{"compound": "Zr₂NbC", "space_group": "P-6m2, No. 187", "method": "HSE06 hybrid DFT", "theoretical band gap [eV]": 0.00}
{"compound": "TaNbGe", "space_group": "Fmmm, No. 69", "system": "-2% uniaxial strain along [001]", "method": "r2SCAN+D3(BJ)+SOC", "volume [Å³/atom]": 16.5}
{"compound": "Sr₂BeP₂", "space_group": "Cmc2₁, No. 36", "method": "r2SCAN meta-GGA", "remark": "without LO-TO splitting", "highest zone-center phonon frequency [cm-1]": 574}
{"compound": "RuRh2Pt", "space_group": "I-4m2", "method": "WC", "density of states within about 0.2 eV of the Fermi level [states/eV per atom]": 1.199, "mean Fermi velocity [10⁵ m/s]": 4.430}
{"compound": "HgInPS", "space_group": "R3m, No. 160", "method": "DFT (PBEsol)", "remark": "without LO-TO splitting", "highest zone-center phonon frequency [cm-1]": 322}
{"compound": "TeSe₃O₈", "space_group": "Ama2, No. 40", "method": "r2SCAN+D4", "theoretical band gap [eV]": 3.60}
{"compound": "SrCa2Tl2As4", "space_group": "C2/m", "system": "on the lattice of SrCa2In2As4", "method": "HSE06 hybrid DFT", "theoretical smallest direct gap [eV]": 0.658}
{"compound": "LaAl", "space_group": "Pm-3m, No. 221", "method": "DFT (PBEsol)", "formation energy [eV/atom]": -0.34}
{"compound": "BaSr₃Pd", "space_group": "Pm-3m, No. 221", "method": "DFT (PBEsol)", "Poisson's ratio (Hill average)": 0.267, "longitudinal speed of sound in a polycrystal [km/s]": 3.034, "transverse speed of sound in a polycrystal [km/s]": 1.710, "elastic Debye temperature [K]": 160.6}
{"compound": "HfPtO₄", "space_group": "I4₁md, No. 109", "system": "on the lattice of GePtO4", "method": "HSE06 hybrid DFT", "mean distance to the nearest neighbour [Å]": 1.897, "mean distance from the Hf site to its 6 nearest neighbours [Å]": 1.968}
{"compound": "rhombohedral graphite (C)", "space_group": "R-3m, No. 166", "system": "at 4.5 GPa", "experiment": "C (R-3m) at ambient pressure: volume = 8.74 Å³/atom (diffraction)", "method": "DFT-LDA", "volume [Å³/atom]": 7.6}
{"compound": "Cd2SnSe3S", "space_group": "Cm", "method": "TASK", "hole mass (harmonic mean over directions) [m_e]": 0.606}
{"compound": "Cd₃SnSe₄", "space_group": "I-42m, No. 121", "system": "-2% uniaxial strain along [100]", "method": "HSEsol", "theoretical smallest direct gap [eV]": 2.050, "energy relative to the unstrained cell [meV/atom]": 0.633, "uniaxial stress, positive in tension [GPa]": -0.325}
{"compound": "NaLiBe2As2", "space_group": "P-3m1", "method": "DFT (PBEsol)", "hole mass (harmonic mean over directions) [m_e]": 0.352, "shear modulus (Hill average) [GPa]": 36.67, "Young's modulus (Hill average) [GPa]": 87.68, "elastic constant C11 [GPa]": 174.6, "elastic constant C12 [GPa]": 40.76}
{"compound": "TiSn₃S₃Se₅", "space_group": "P3m1, No. 156", "system": "+0.8% uniaxial strain along [1-100]", "method": "rVV10", "mean transverse strain [%]": -0.190}
{"compound": "Bi4SOSe2Cl4", "space_group": "Cm", "method": "r2SCAN+D3(BJ)", "volume [Å³/atom]": 27.1}